DFT results

optPBE-vdW predicts that rhombohedral Ga2Mg3O6 (space group R3m) has a calculated minimum direct band gap of 2.825 eV.

r2SCAN gives Cr3Al2B2 (space group Cmmm) (remark: not the ground state) a longest Al bond length in the first coordination shell of 2.258 Å.

r2SCAN gives orthorhombic Cu3Ga2Pd3 (space group Pmmm) an elastic-constant Debye temperature T_D of 339.2 K.

HSE06+D3(BJ) gives trigonal ordered Ge0.25Sn0.75S1.5Te0.5 (space group P3m1) (sheared by +3.38% between the [11-20] and [1-100] axes) a calculated VBM–CBM gap of 0.00 eV.

PBEsol+SOC gives hexagonal Al2Au3La (space group P6/mmm) (remark: doubtful: it includes the strain energy of another functional's geometry) a formation energy from the elements of -0.63 eV/atom.

r2SCAN predicts that monoclinic ordered Sr2CaSn0.5Ge0.5Se4 (space group C2/m) (sheared by +2.4% between the [001] and [010] axes) (remark: doubtful) has a direction-averaged hole mass m_h (harmonic mean) of 0.775 mₑ.

G0W0+BSE gives orthorhombic GeH4 (space group P212121) an E_b (lowest direct exciton) of 1.072 eV, an optical gap (lowest bright exciton) of 8.373 eV and a BSE refractive index at 589 nm of 1.635.

HLE17 predicts that monoclinic ZrO2 (space group P21/c) (+6.75% shear strain between [100] and [010]) (remark: doubtful) has a conduction-band effective mass of 2.36 mₑ.

N12-SX predicts that trigonal Pb2SrTe3 (space group P-3m1) has a calculated minimum direct band gap of 1.758 eV.

PBEsol gives tetragonal Hf2Pb (space group I4/mcm) (remark: doubtful) a density of states within about 0.2 eV of the Fermi energy of 0.359 states/eV per atom.

r2SCAN gives triclinic Cd2Hg4S3Se3 (space group P1) a length of lattice vector a of 7.401 Å, a cell parameter along the b axis of 7.401 Å, a c of 7.409 Å, a crystal density of 6.816 g/cm3 and a mean nearest-neighbour distance of 2.583 Å.

r2SCAN predicts that rhombohedral ordered In0.4Ga0.6P0.6Sb0.4 (space group R3m) has a formation energy from the elements of -0.26 eV/atom.

HLE17 gives BeCdHg4Zn2Te8 (space group Cm) (at 2 GPa) a calculated VBM–CBM gap of 0.58 eV.

r2SCAN gives Co3Si (space group P63/mmc) (+2% uniaxial strain along [0001]) a length of lattice vector a of 4.871 Å, a c of 3.987 Å, a crystal density of 8.306 g/cm3, a mean nearest-neighbour distance of 2.431 Å, a shortest center-to-vertex distance in the Si coordination polyhedron of 2.435 Å and a longest Si bond length in the first coordination shell of 2.442 Å. Experiment gives unstrained Co3Si (P63/mmc) a = 4.98, c = 4.07 Å (powder).

HSE06+D3(BJ) predicts that monoclinic C10H6O6 (space group C2/c) (at 3 gigapascals) has a calculated minimum direct band gap of 3.220 eV and a direction-averaged hole mass m_h (harmonic mean) of 1.998 mₑ.

OFR2 predicts that tetragonal Au2InSc3 (space group P4/mmm) has a formation energy from the elements of -0.72 eV/atom.

SOGGA predicts that monoclinic O7Sc2V2 (space group C2/m) (AFM, alternating (110) planes) has a calculated VBM–CBM gap of 0.00 eV.

PET-MAD-S 1.6 (machine-learned potential) gives rhombohedral Ag3NbS3Te (space group R3m) a Voigt–Reuss–Hill shear modulus of 10.08 GPa, a Young's modulus (Voigt–Reuss–Hill average) of 25.76 GPa, a C11 of 39.97 GPa, a C12 of 14.22 GPa, a C13 of 13.46 GPa and a C33 of 21.14 GPa.

SevenNet-l3i5 (machine-learned potential) gives ZrTaSi (space group P-62m) a bulk modulus of 153 GPa.

PBEsol predicts that tetragonal Fe2NbNi5 (space group I4/mmm) (keeping the CrFe2Ni5 lattice) has a S-wave velocity of the polycrystalline material of 3.397 km/s and an elastic-constant Debye temperature T_D of 513.7 K.

SCAN predicts that brookite TiO2 (space group Pbca) (+2.25% shear strain between [010] and [001]) has a conduction-band effective mass of 1.40 mₑ. In experiments on unstrained TiO2 (anatase, I41/amd), the electron mass is 1 m_e (smallest effective mass, slightly oxygen-deficient).

LAK predicts that tetragonal SiTaV (space group P4/nmm) has an atomic volume of 14.9 Å3/atom.

rMS-RPBEl gives cubic Fe4NbV (space group F-43m) (remark: doubtful) a formation energy from the elements of -0.11 eV/atom.

HSE06 gives trigonal Cl6CrMgRb (space group P312) a net magnetic moment μ of 0.33 μB/atom.

PBEsol predicts that rhombohedral BiGaNi2O6 (space group R3) has an atomic volume of 10.4 Å3/atom.

r2SCAN gives Hg2ZnTe3 (space group P-3m1) an atomic volume of 26.6 Å3/atom.

OFR2 gives ζ-Mn2N a net magnetic moment μ of 1.53 μB/atom.

HSE12s gives hexagonal AsC2V4Zn (space group P-6m2) (-1.5% [11-20] uniaxial strain) a calculated VBM–CBM gap of 0.00 eV.

rev-vdW-DF2 gives rhombohedral NbS3Se3Sn2 (space group R3) (at 6 gigapascals) an optical reflectance for 589 nm light of 38.36 %, a real refractive index (589 nm) of 3.233, an imaginary refractive index (589 nm) of 1.750, a real refractive index (193 nm) of 1.536 and an imaginary refractive index (193 nm) of 2.428.

HLE17 gives Ca2Pb4Se3S3 (space group P2/m) a direction-averaged hole mass m_h (harmonic mean) of 0.299 mₑ.

HSE06 gives rhombohedral Al2MnO6Ti (space group R3) ((0001)-plane biaxial strain: +1%) (remark: not the ground state) a length of lattice vector a of 5.019 Å, a c of 13.21 Å, a crystal density of 4.370 g/cm3, a mean nearest-neighbour distance of 1.908 Å, a shortest center-to-vertex distance in the O coordination polyhedron of 1.861 Å and a longest O bond length in the first coordination shell of 2.330 Å.

SevenNet-l3i5 (machine-learned potential) gives La4CoBi2 (space group Cmmm) (remark: doubtful: it relaxed to a cell whose proportions differ from the given one's by over 8%) a Voigt–Reuss–Hill shear modulus of 13.31 GPa, a Young's modulus (Voigt–Reuss–Hill average) of 36.42 GPa, an energy per atom referenced to the I4/mmm structure of 43.76 meV atom⁻¹, an isotropic Poisson ratio (VRH) of 0.368, a polycrystalline P-wave velocity of 2.863 km/s and a S-wave velocity of the polycrystalline material of 1.309 km/s.